{"formula": "RuP3", "sg": "#2", "xc": "r2SCAN", "energy of formation [eV per atom]": -0.54}
{"formula": "Rb3Sb2Br9", "sg": "P-3m1", "xc": "r2SCAN+rVV10", "volume [Å³ per atom]": 35.5, "experiment": "volume 37.89 Å³/atom (diffraction)"}
{"formula": "Sr4Fe3ZrO12", "sg": "Im-3", "xc": "PBE", "volume [Å³ per atom]": 12.4}
{"formula": "PrPtIn", "sg": "#62", "xc": "PBE", "energy of formation [eV per atom]": -0.91}